Computed values

trigonal Pt2Al3 (space group P-3m1)
functional: r2SCAN-L
mean atomic volume: 16.1 Å³ per atom

rhombohedral bismuth selenide (space group R-3m)
functional: revPBE
remark: it relaxed far from the starting structure
E_form: -0.37 eV/atom
lab value: formation enthalpy -33.9 kcal/mol (298 K, vapour pressure)

Tl3VS4 (space group I-43m)
functional: revPBE+D3
E_form: -0.60 eV/atom

ScNi (space group Pm-3m)
functional: MS2
unit-cell edge length a: 3.141 Å
lab value: a = 3.171 Å (diffraction)

hexagonal Bi2Ge3O9 (space group P63/m)
functional: PBE0
C33: 63.4 GPa
C44: 26.4 GPa
C66: 44.5 GPa

δ-aluminum oxyhydroxide (space group Pmn21)
functional: rev-vdW-DF2
effective isotropic shear modulus μ: 141 GPa
polycrystalline elastic modulus E: 330 GPa
isotropic Poisson ratio ν: 0.170
C11: 406 GPa
C12: 70.8 GPa
C13: 93.4 GPa
lab value: shear modulus 145.2 GPa (single crystal, Brillouin scattering)

scheelite-type PbWO4 (space group I41/a)
functional: PBE+D3
remark: D3 may have made this false
unit-cell edge length a: 5.495 Å
lattice parameter c: 12.123 Å
lab value: a = 5.456, c = 11.992 Å (1 K, diffraction)

B20 rhenium monosilicide, on the r2SCAN structure
functional: RPA
E_form: -0.24 eV/atom
lab value: formation enthalpy -52.7 kJ/mol (cubic, 298 K, uncertainty 20.9 kJ/mol)